At the PET-OMat-S (machine-learned potential) level, TaPd9Ga2 (I4/mmm) (I4/mmm order with 67% unlike pairs) shows a formation energy of -0.5 eV atom⁻¹.
According to HSE06, LiLa2O3H (Immm) has a cell length a of 3.555 angstrom, a lattice parameter b of 3.758 angstrom, a unit-cell parameter c of 12.85 angstrom, a calculated density of 6.455 g cm⁻³, a mean nearest-neighbour (NN) spacing of 2.112 angstrom and a minimum first-shell coordination distance d_min of H of 1.778 angstrom. In the lab, it shows a = 3.572, b = 3.764, c = 12.979 Å (on the paper's own axes) and a density of 6.4 g/cm³ (orthorhombic, approximate value).